DFT results

GePb8C [R3m] | GGA-PBEsol (remark: without LO-TO splitting) | highest Γ-point phonon frequency 430 cm-1
SbGa3N2As2 [P3m1] | HISS (remark: doubtful: this method may have relaxed the cell to another structure than the given one) | DOS within ~0.2 eV of EF 0.158 states/eV per atom
BaFeSeO6 [P312] | r²SCAN (remark: doubtful) | lowest zone-centre optic mode frequency (negative when imaginary) 94.95 cm-1
Zr4CoCu [Cmmm] | HSE (remark: without LO-TO splitting) | highest Γ-point phonon frequency 230 cm-1
Si2CSn [Fmm2] | BEEF-vdW | lowest zone-centre optic mode frequency (negative when imaginary) 135.8 cm-1
trigonal Se [P3121], -2.25% biaxial strain in the (10-10) plane | HSE06+D3 | calculated band-gap energy 2.1 eV [lab value: unstrained Se (P3121): band gap = 1.8 eV (0 K)]
BaPtInSn2 [Imm2], +1.6% biaxial strain in the (001) plane | GGA-PBEsol | calculated band-gap energy 0.0 eV
wurtzite zinc telluride | r²SCAN | calculated smallest direct gap 1.835 eV [lab value: ZnTe (P63mc): band gap = 2.3 eV (nanostructure, micro-photoluminescence of single nanowires at room temperature)]
Ag3PO4 [P-3m1] | GGA-PBEsol | volume per atom 14 A^3/atom [lab value: Ag3PO4 (P-43n): volume = 13.68 Å³/atom (diffraction)]
In5As3SO2 [Pmm2] | r²SCAN | volume per atom 26 A^3/atom
L10 CrPt [P4/mmm] | HSE12 | DOS within ~0.4 eV of EF 0.802 states/eV per atom | highest zone-center phonon frequency of the computed cell 235.7 cm-1 | highest spin moment of any atom 3.724 μ_B [lab value: CrPt (CuAuI type, P4/mmm): ordered moment = 2.24 μB (for Cr, 300 K, atomically ordered)]
tungsten dioxydichloride (WO2Cl2) [Cmcm] | r2SCAN+rVV10 | lowest zone-centre optic mode frequency (negative when imaginary) 22.97 cm-1
NaLiS [F-43m] | PBEsol+D3(BJ) | lowest zone-centre optic mode frequency (negative when imaginary) 275.5 cm-1
strontium zincate (SrZnO2) [R-3m], biaxial ε∥ = +2%, (10-10) plane | DD-RSH-CAM+SOC | calculated smallest direct gap 6.043 eV [lab value: SrZnO2 (Pnma): band gap = 3.95 eV (nanostructure, optical absorption edge)]
Cu3Ni [Pmm2] | RPA@r2SCAN | E_form 0.0 eV/atom
KLi2SbS4 [I-42m] | PET-OMat-S (machine-learned potential) | E_form -0.9 eV/atom
Mg2SnGeN4 [Pmn21], uniaxial strain ∥ [100]: -1% | HSE | calculated band-gap energy 2.8 eV
β-gallium monoselenide, starting from the P63/mmc structure | rev-vdW-DF2 (remark: without LO-TO splitting) | highest Γ-point phonon frequency 298 cm-1 [lab value: highest zone-centre phonon = 306.4 cm⁻¹ (hexagonal layered (beta), single crystal, Raman scattering)]
CuAg3Ge2S4Te2 [P1] | r2SCAN+D3(BJ) | E_form -0.3 eV/atom
TaPt [P4/mmm] | r2SCAN-L | volume per atom 16 A^3/atom
TiVSi [P4/nmm], uniaxial strain ∥ [100]: +2% | HSE (remark: without LO-TO splitting) | highest Γ-point phonon frequency 420 cm-1
AgAl2AsSe2 [I-4m2] | GGA-PBEsol | incompressibility 65 GPa
BaBeGeO4 [Cm], lattice fixed to that of BaBeSiO4 | HSE | calculated band-gap energy 6.0 eV
La3RuBi [R3m] | MS-B86bl | volume per atom 32 A^3/atom
B2PSb [R3m] | HSE | calculated smallest direct gap 1.748 eV
Mg2In [Immm] | HSE | E_form -0.1 eV/atom
L10 CoFe | r2SCAN+rVV10 | volume per atom 11 A^3/atom [lab value: CoFe (Pm-3m): volume = 11.66 Å³/atom (diffraction)]
Re3N [P-6m2] | r²SCAN | E_form -0.1 eV/atom
zirconium monotelluride (ZrTe) [P4/nmm] | PET-OMat-S (machine-learned potential) | volume per atom 26 A^3/atom [lab value: ZrTe (P-6m2): volume = 23.68 Å³/atom (diffraction)]
VSeBr [P21/m], under 4 GPa pressure | PBEsol+DMFT | maximum long-time d-shell magnetic moment in the paramagnetic phase 1.853 μ_B | maximum instantaneous local moment of a d shell 2.385 μ_B
Hf2NbSe2Te4 [P3m1], uniaxial strain ∥ [11-20]: +1.5% | r2SCAN+D3(BJ) | DOS within ~0.2 eV of EF 0.373 states/eV per atom | strain energy Es 1.507 meV/atom | uniaxial normal stress (compression negative) 1.243 GPa
tetragonal silicon(IV) sulfide [I-42d], biaxial ε∥ = +1.6%, (001) plane | PBE0-1/3 | calculated band-gap energy 5.7 eV